Computed values

r2SCAN+U predicts that Ca5Mn4O10 (No. 2) has a volume of 13.0 Å³ per atom.
r2SCAN meta-GGA gives Ba2Ca2Mn3O9 (Imm2) a volume of 13.1 Å³ per atom.
r2SCAN meta-GGA predicts that Ca2AgBiS4 (No. 13) has a volume of 22.8 Å³ per atom.
r2SCAN meta-GGA predicts that AsPS4 (Cc) has a volume of 29.9 Å³ per atom.
r2SCAN+U gives Co3O(SeO4)(OH)4 (No. 1) a volume of 9.4 Å³ per atom.
r2SCAN+U predicts that MgCdCr4O8 (No. 216) has a volume of 10.9 Å³ per atom.
GGA-PBE predicts that CuS (P6522) has a volume of 15.8 Å³ per atom. In the lab, CuS (P63/mmc) shows a volume of 16.97 Å³/atom (diffraction).
r2SCAN+U+rVV10 predicts that Rb2FeAuCl6 (No. 12) has a volume of 26.1 Å³ per atom.